First-principles data

Q: What does sX-LDA give for GdAlH6 (space group R-3m) (keeping the PrAlH6 lattice)?
A: The theoretical bandgap energy is 2.4 eV.

Q: What does PBEsol give for ordered Mg0.25Hg0.5Zn0.25Se (space group Ama2)?
A: The theoretical bandgap energy is 0.2 eV.

Q: What does HSE06 give for chalcopyrite CuBSe2 (space group I-42d) (-4.5% biaxial strain in the (001) plane, other dimensions held)?
A: The theoretical lowest direct band-gap energy E_dir is 2.455 eV, the 50th-percentile optical transition energy is 6.497 eV, the strain energy per atom is 52.06 meV atom⁻¹ and the average in-plane normal stress (+ tensile, − compressive) is -12.09 GPa.

Task: estimate the PBEsol+DMFT result for YFe2Ge2 (space group I4/mmm).
Answer: long-time d-shell moment in the paramagnet (maximum over sites) 0.618 μ_B, largest instantaneous d-electron local moment 1.834 μ_B and quasiparticle mass renormalisation 1.683

Q: What does r2SCAN give for UCuGa (space group P-62m) (remark: doubtful)?
A: The minimum optical phonon frequency ω_min at the Γ point (imaginary modes negative) is -115.6 cm^-1.

Q: What does r²SCAN+D3(BJ) give for C6H3F5O3Se (space group P-1) (at 0.5 GPa)?
A: The cell parameter a is 4.599 Å, the mass per unit volume is 2.519 g/cm³, the average nearest-neighbour interatomic distance is 1.278 Å, the d_min(Se–first shell) is 1.655 Å, the longest Se bond length in the first coordination shell is 1.962 Å and the dilatation ΔV/V is -2.905 %.

Q: What does MACE-MPA-0 (machine-learned potential) give for Ta2SnO6 (space group C2/m) (-2.4% biaxial strain in the (001) plane, other dimensions held)?
A: The strain energy per atom is 15.52 meV atom⁻¹ and the average in-plane normal stress (+ tensile, − compressive) is -7.173 GPa.

Task: estimate the rev-vdW-DF2 result for Hf4MoIr3 (space group I4/mmm).
Answer: near-Fermi-level density of states (DOS, window half-width ≈ 0.2 eV) 0.390 states/eV per atom

Q: What does mBEEF give for Ba2FeF6 (space group I4/mmm) (remark: doubtful: it includes the strain energy of another functional's geometry)?
A: The ΔHf is -3.6 eV per atom.

Q: What does MS2 give for HfTa2VO8 (space group C222) (9 GPa)?
A: The near-Fermi-level density of states (DOS, window half-width ≈ 0.4 eV) is 0.210 states/eV per atom, the DOS spin polarization near EF is 74.88 % and the highest spin moment of any atom is 2.292 μ_B.

Task: estimate the HSE06 result for GaB3NP3 (space group Pm).
Answer: theoretical bandgap energy 0.0 eV

Task: estimate the PBEsol result for Ca5Te4Se (space group C2/m).
Answer: volume 30 Å³ per atom

Q: What does HSE06 give for Cd4Zn2S3Te3 (space group Cm) ((001)-plane biaxial strain: -1%)?
A: The theoretical bandgap energy is 1.0 eV.

Task: estimate the r2SCAN result for ε-dititanium nitride (space group P42/mnm) ((100)-plane biaxial strain: +2.4%).
Answer: volume 13 Å³ per atom
When unstrained Ti2N (P42/mnm) is measured, the volume is 12.37 Å³/atom (diffraction).

Q: What does PBEsol give for Ba4AgAuO6 (space group Cmcm) (20 GPa)?
A: The volume is 15 Å³ per atom.

Q: What does PBEsol give for In5P2Sb3 (space group Immm)?
A: The ΔHf is 0.0 eV per atom.

Q: What does r²SCAN0 give for GeH2ClI (space group Pna21) (8 GPa)?
A: The theoretical lowest direct band-gap energy E_dir is 5.121 eV.

Q: What does PBEsol give for YCuO3 (space group Pm-3m)?
A: The near-Fermi-level density of states (DOS, window half-width ≈ 0.2 eV) is 0.204 states/eV per atom.

Q: What does PBEsol give for Mn2CoZnC (space group P4/mmm) (remark: without LO-TO splitting)?
A: The ω_max(Γ) is 718 cm^-1.

Q: What does HSE06 give for TaMoRuCo4Rh (space group Amm2) (+3% [100] uniaxial strain)?
A: The theoretical bandgap energy is 0.0 eV.

Q: What does LDA give for V2Cr3 (space group I4/mmm)?
A: The near-Fermi-level density of states (DOS, window half-width ≈ 0.2 eV) is 0.648 states/eV per atom.

Task: estimate the GAM result for In7PAs4Sb2 (space group R3m) (remark: doubtful: it includes the strain energy of another functional's geometry).
Answer: ΔHf 0.0 eV per atom

Task: estimate the PBEsol result for Na2Ge4O9 (space group Pca21).
Answer: bulk modulus B0 70 GPa

Q: What does HSE06 give for USn (space group Pm-3m)?
A: The theoretical bandgap energy is 0.0 eV.

Task: estimate the PET-OMat-S+D3(BJ) (machine-learned potential) result for ordered Cs0.5K0.5CdAs (space group P3m1).
Answer: volume 35 Å³ per atom

Q: What does GW (G0W0 from PBE) give for MgHgZnS3 (space group P3m1)?
A: The theoretical bandgap energy is 1.6 eV.

Task: estimate the r2SCAN result for Ca2IrInO6 (space group C2/m).
Answer: near-Fermi-level density of states (DOS, window half-width ≈ 0.2 eV) 0.415 states/eV per atom and highest spin moment of any atom 1.166 μ_B

Task: estimate the r2SCAN result for MnAg5Al (space group P4/mmm).
Answer: near-Fermi-level density of states (DOS, window half-width ≈ 0.4 eV) 0.337 states/eV per atom, highest Γ-point phonon frequency of the simulation cell 280.9 cm^-1 and highest spin moment of any atom 4.536 μ_B

Q: What does PBEsol+DMFT give for MoAu3 (space group I4/mmm)?
A: The long-time d-shell moment in the paramagnet (maximum over sites) is 1.542 μ_B and the largest instantaneous d-electron local moment is 2.402 μ_B.

Q: What does r2SCAN give for In4GaAlP6 (space group Cm)?
A: The electron effective mass m* is 0.12 m₀.

Q: What does HSE06 give for TiMnPd6 (space group P4/mmm) (10 GPa)?
A: The near-Fermi-level density of states (DOS, window half-width ≈ 0.2 eV) is 0.464 states/eV per atom, the DOS spin polarization near EF is -10.01 %, the Hill-averaged shear modulus GH is 70.40 GPa, the polycrystalline Young's modulus (Hill) is 190.3 GPa, the C11 is 255.6 GPa and the C12 is 192.9 GPa.

Q: What does OFR2 give for Nb4MoGa (space group P4/mcc)?
A: The ΔHf is 0.1 eV per atom.